First-principles data

According to r²SCAN+rVV10, monoclinic WO₃ [P2₁/c] (spin-restricted) has a volume of 12.8 Å³/atom. Experiment gives WO3 (P21/c) a volume of 13.24 Å³/atom (diffraction).